Calculated properties

Crystal; Space group; System; experiment; Theory; Remark; Result
Ga4As3Bi; Amm2; Pm order; -; r2SCAN; -; mean atomic volume 24.9 Å³/atom
rhombohedral CdSn3S2Se2; No. 166; -; -; r2SCAN; -; E_f -0.46 eV atom⁻¹
rhombohedral ordered Mg0.8Zn0.2Se; No. 160; -; -; PBEsol; -; bulk modulus B 51 GPa
monoclinic CrMoSb4; No. 8; -; -; HSE06; -; theoretical Eg 0.00 eV
rhombohedral PbSi6CGe6; No. 160; -; -; r2SCAN; -; theoretical Eg 0.00 eV
monoclinic C2As2F12N2Te4; No. 14; under 4 GPa; -; PET-MAD-S 1.6+D3(BJ) (machine-learned potential); -; mean atomic volume 15.7 Å³/atom
RuPd3Ge2Si2; P4mm; +1.5% biaxial strain in the (001) plane; -; BLYP; -; net magnetic moment μ 0.07 μB per atom
trigonal Al2In; No. 164; (0001) in-plane biaxial strain of -3%; -; r2SCAN; -; mean atomic volume 18.9 Å³/atom
PdNiAu6; I4/mmm; +2% biaxial strain in the (001) plane, other dimensions held; -; PBEsol; -; theoretical Eg 0.00 eV
tetragonal Ba5P2OSe; No. 123; -; -; MACE-MPA-0 (machine-learned potential); -; bulk modulus B 41 GPa
trigonal Cd3BeMg2Te6; No. 156; -; -; PBEsol; -; mean atomic volume 31.9 Å³/atom
tetragonal RuMoNb2; No. 123; -; -; r2SCAN; -; mean atomic volume 16.3 Å³/atom
trigonal CoIrLaO6; No. 149; -; -; MACE-MPA-0 (machine-learned potential); -; frequency of the lowest Γ-point optical mode (negative values denote imaginary frequencies) 83.63 cm^-1
tetragonal ordered AlP0.4As0.6; No. 119; -; -; PBEsol; -; "reciprocal of the direction-averaged inverse hole effective mass 0.297 mₑ; G_VRH 41.84 GPa; E_VRH 106.5 GPa; elastic tensor component C11 142.6 GPa; elastic tensor component C12 32.88 GPa"
monoclinic ordered HfTe0.25Se0.75; No. 5; (010) in-plane biaxial strain of -1.6%; -; PBEsol; -; mean atomic volume 19.6 Å³/atom
Zn4SnTe4Se; Cm; -; -; PBEsol; -; theoretical lowest direct band-gap energy E_dir 1.103 eV
Fe3Si; Fm-3m; -; formation enthalpy -103 kJ/mol (at 298 K, by metal solution calorimetry); RPA@PBEsol; doubtful: it includes the strain energy of another functional's geometry; E_f -0.24 eV atom⁻¹
trigonal InHgTeI; No. 156; (0001) in-plane biaxial strain of +0.8%; -; MGGAC; -; reciprocal of the direction-averaged inverse hole effective mass 0.409 mₑ
orthorhombic CoAg4; No. 72; uniaxially strained by +0.75% along [100]; -; MS1; -; theoretical Eg 0.00 eV
monoclinic C24H28N2O4; No. 15; under 3 GPa; -; HSE06+D3(BJ); -; "theoretical lowest direct band-gap energy E_dir 2.065 eV; reciprocal of the direction-averaged inverse hole effective mass 1.912 mₑ"
orthorhombic MnCoFe; No. 62; -; -; HSE06; -; mean atomic volume 9.8 Å³/atom
cubic NiRhMnHf; No. 216; -; -; revTPSS; -; "electronic DOS in a window of about ±0.2 eV centered on the Fermi energy 0.819 states/eV per atom; mean carrier speed at the Fermi energy 3.716 10⁵ m/s; spin polarisation of the electronic states near the Fermi level -9.63 %; highest spin moment of any atom 3.690 μ_B"
rhombohedral Bi2Sb2Se3Te3; No. 160; ordered, space group R3m, 20% unlike pairs; -; rev-vdW-DF2; -; mean atomic volume 30.7 Å³/atom
monoclinic SnMg3Ge5P6; No. 8; -; -; MS0; doubtful: it includes the strain energy of another functional's geometry; E_f -0.14 eV atom⁻¹